DFT results

In2AlBi3 in P3m1; PET-MAD-S 1.6 (machine-learned potential) (remark: without LO-TO splitting); ω_max(Γ) 280 cm⁻¹
WO3 in No. 221, (001) biaxial strain, ε∥ = +2.4%, ε⊥ = 0; r²SCAN (remark: without LO-TO splitting); ω_max(Γ) 565 cm⁻¹
YGdCuO4 in No. 63; MACE-MPA-0 (machine-learned potential) (remark: without LO-TO splitting); ω_max(Γ) 563 cm⁻¹
hcp Ir in No. 194; DFT-LDA (remark: without LO-TO splitting); ω_max(Γ) 210 cm⁻¹
purple plague (AuAl2), uniaxial [001] strain of -0.75%; GGA-PBEsol (remark: without LO-TO splitting); ω_max(Γ) 272 cm⁻¹
ScInN2 in No. 187, +3.6% strain along the [0001] axis, no transverse cell relaxation; GGA-PBEsol (remark: without LO-TO splitting); ω_max(Γ) 534 cm⁻¹
Ta3Nb4Ru7 in P4mm; PET-OMat-S (machine-learned potential) (remark: without LO-TO splitting); ω_max(Γ) 213 cm⁻¹
In3GaNAs3 in Pmm2; GGA-PBEsol (remark: without LO-TO splitting); ω_max(Γ) 397 cm⁻¹
ScInAlN3 in No. 107; PET-MAD-S 1.6+D3(BJ) (machine-learned potential) (remark: without LO-TO splitting); ω_max(Γ) 740 cm⁻¹
CsLaSn2O6 in No. 121; SevenNet-l3i5 (machine-learned potential) (remark: without LO-TO splitting); ω_max(Γ) 621 cm⁻¹
AgBP2S6, sheet; GGA-PBE (remark: without LO-TO splitting); ω_max(Γ) 664 cm⁻¹
hcp Pd in P63/mmc, +1% biaxial strain in the (10-10) plane; PET-OMAD-S (machine-learned potential) (remark: without LO-TO splitting); ω_max(Γ) 217 cm⁻¹
Fe2Pt3Ni3 in Pmmm; EAM (force field) (remark: without LO-TO splitting); ω_max(Γ) 267 cm⁻¹
In2SeS, sheet; MACE-MPA-0 (machine-learned potential) (remark: without LO-TO splitting); ω_max(Γ) 265 cm⁻¹
FePdNi2 in No. 25; PET-OMat-S (machine-learned potential) (remark: without LO-TO splitting); ω_max(Γ) 258 cm⁻¹
Ca2HfZrO6 in No. 123; GGA-PBEsol (remark: without LO-TO splitting); ω_max(Γ) 832 cm⁻¹
PtCuAl2 in P2/m; GGA-PBEsol (remark: without LO-TO splitting); ω_max(Γ) 365 cm⁻¹
HfZrN2 in No. 187, (0001) biaxial strain, ε∥ = -3.6%, ε⊥ = 0; PET-MAD-S 1.6 (machine-learned potential) (remark: without LO-TO splitting); ω_max(Γ) 700 cm⁻¹
TiSiC2 in No. 115; GGA-PBEsol (remark: without LO-TO splitting); ω_max(Γ) 760 cm⁻¹
AlN; GGA-PBEsol (remark: without LO-TO splitting); ω_max(Γ) 715 cm⁻¹; vs experiment: AlN (F-43m): highest zone-centre phonon 646 cm⁻¹ (film, infrared spectroscopic ellipsometry)
K2SbNbO6 in No. 225; SevenNet-l3i5 (machine-learned potential) (remark: without LO-TO splitting); ω_max(Γ) 821 cm⁻¹
RuPt in No. 166, (0001) biaxial strain, ε = +0.5%; PET-MAD-S 1.6 (machine-learned potential) (remark: without LO-TO splitting); ω_max(Γ) 224 cm⁻¹
β-CoAl; EAM (force field) (remark: without LO-TO splitting); ω_max(Γ) 373 cm⁻¹
TlAuBi2 in No. 123; PET-OMAD-S (machine-learned potential) (remark: without LO-TO splitting); ω_max(Γ) 99 cm⁻¹